Calculated properties

At the PBEsol level, InSe in Pnnm (started as P21/c) shows an energy difference ΔE with respect to the Pnnm phase of -0.29 meV atom⁻¹.
At the PBEsol level, trigonal BaSrHgAs₂ in P3m1 (+1.5% uniaxial strain along [1-100]) (remark: doubtful) shows an electronic density of states near the Fermi level (within about 0.2 eV) of 0.110 states/eV per atom.
Measurements on MnTe (P63/mmc) at ambient pressure find a volume of 24.89 Å³/atom (diffraction). According to LDA, hexagonal MnTe in P6₃/mmc (at 2 GPa) has an average volume per atom of 20.7 Å³ per atom.
According to r²SCAN, rhombohedral Mg₂GeHfO₆ in R3 has an average volume per atom of 10.5 Å³ per atom.
According to HSEsol, trigonal SbBN₂ in P3m1 (at 4 GPa) has a theoretical bandgap energy of 0.00 eV.
Measurements on SiO2 (quartz, P3121) find a band gap of 9.0 eV (approximate). At the HSE06 level, α-cristobalite SiO2 in P41212 shows a theoretical bandgap energy of 7.31 eV.
According to PET-OMAD-S (machine-learned potential), monoclinic Si₈C₇Ge in Pm (remark: without LO-TO splitting) has a highest Γ-point phonon frequency of 865 cm⁻¹.
According to LDA, trigonal BiAlPAs in P3m1 (on the lattice of InAlPAs) has an electronic density of states near the Fermi level (within about 0.2 eV) of 0.293 states/eV per atom and a Fermi velocity averaged over the Fermi surface of 5.155 10⁵ m/s.
At the r²SCAN level, CdHgSeTe in P3m1 shows a unit-cell edge length a of 4.505 Å, a c-axis lattice parameter of 7.362 Å, a density ρ of 6.668 g/cm3, a mean nearest-neighbour (NN) spacing of 2.710 Å, a distance from mercury to the closest atom in its first coordination shell of 2.729 Å and a maximum first-shell Hg–neighbour separation r_max of 2.837 Å.
According to PET-OMat-S (machine-learned potential), Zr2Si4CGe5 in P3m1 (remark: without LO-TO splitting) has a highest Γ-point phonon frequency of 558 cm⁻¹.
In experiments on K2TeCl6 (Fm-3m) at ambient pressure, the volume is 28.96 Å³/atom (diffraction). According to PBE+D3(BJ)-ATM, cubic K₂TeCl₆ in Fm3̄m (at 1 GPa) has an average volume per atom of 27.4 Å³ per atom.
At the r²SCAN level, cubic Ta₃SiC₄ in P4̄3m (+3% uniaxial strain along [001]) shows an electronic density of states near the Fermi level (within about 0.2 eV) of 0.506 states/eV per atom, an elastic strain energy of 6.679 meV atom⁻¹ and a uniaxial tensile stress (negative in compression) of 5.668 GPa.